ordered Sn0.5Ge0.5Se, 2D sheet; HSE06; calculated band gap 1.6 eV
α-Al2O3 in R-3c, neutral Al vacancy, 40-atom cell; PBE0+D4; calculated widest gap near the Fermi level 5.909 eV; calculated gap between filled and empty levels 1.216 eV; net spin moment of the cell 3 μB; largest spin moment on one atom 0.575 μB [measured: undoped Al2O3 (R-3c): band gap 8.8 eV]